LaMn2GeN (Cmcm) was studied in r2SCAN, where its K_0 equals 96 GPa.

Within r2SCAN, Fe3SnGe2 (P6/mmm) is found to have a K_0 of 116 GPa.

Within r2SCAN, Zr3GeO8 (I-42m) is found to have a K_0 of 219 GPa.

Mg4Te3Se (P-4m2) was studied in r2SCAN, where its K_0 equals 40 GPa.

Within r2SCAN, L10 FeNi is found to have a K_0 of 196 GPa.

Within r2SCAN, Nb5S4 (I4/m) is found to have a K_0 of 143 GPa.

In the lab, YCu (Pm-3m) shows a bulk modulus of 70.5 GPa (single crystal, from single-crystal elastic constants). Within r2SCAN, B27 YCu is found to have a K_0 of 72 GPa.

Within r2SCAN, Ca2MnPt2 (Immm) is found to have a K_0 of 83 GPa.